Calculated properties

## LiNiGa₂ (Fm-3m)
MACE-MPA-0 (machine-learned potential) results
lowest q = 0 optical phonon frequency ν_opt (minus sign if imaginary): 151.3 cm^-1

## Sr₂CuO₂I₂, two-dimensional structure, biaxial in-plane strain ε = -0.5%
PET-OMAD-S (machine-learned potential) results
energy difference ΔE with respect to the unstrained lattice: 0.488 meV per atom
mean in-plane 2D stress (positive = tensile): -0.696 N/m

## hexagonal La₂O₃ (P-3m1), -2% isotropic strain within the (0001) plane
PBEsol results
calculated lowest direct band-gap energy E_dir: 3.843 eV
experimental value: La2O3 (C-form, Ia-3): optical gap 5.6 eV (film, onset of strong absorption, UV absorption edge)

## MnCoNiGe (F-43m)
revTPSS results
total magnetic moment per atom: 1.3 Bohr magnetons per atom
experimental value: MnCoNiGe (alloy, Fm-3m): saturation moment per atom 1.025 μB (5 K, magnetisation isotherm to 50 kOe)

## purple plague (AuAl2) (Fm-3m), +1.6% uniaxial strain along [001], other dimensions held
PBEsol results
remark: without LO-TO splitting
highest Γ-point phonon frequency: 263 cm^-1

## alpha-CsPbI₃ (Pm-3m)
GW (G₀W₀@PBE) results
calculated lowest direct band-gap energy E_dir: 2.198 eV

## rhombohedral KNbO3 (R3m), +1.6% biaxial strain in the (0001) plane
PBE results
remark: without LO-TO splitting
highest Γ-point phonon frequency: 586 cm^-1
experimental value: unstrained KNbO3 (R3m): highest zone-centre phonon 600 cm⁻¹ (A1(TO) frequency)

## Cd₃ZnS₂Se₂ (Cm)
PBEsol results
calculated lowest direct band-gap energy E_dir: 0.834 eV

## Zn3Cd (I4/mmm)
AM05 results
V/N: 15 Å^3/atom

## HfTiO₄ (P-4m2)
PBE results
calculated lowest direct band-gap energy E_dir: 2.448 eV

## CsPbBr3 (Amm2)
MACE-MPA-0 (machine-learned potential) results
formation energy: -1.5 eV atom⁻¹

## Ba₂HfNbO₆ (P4/mmm)
PET-MAD-S 1.6 (machine-learned potential) results
V/N: 14 Å^3/atom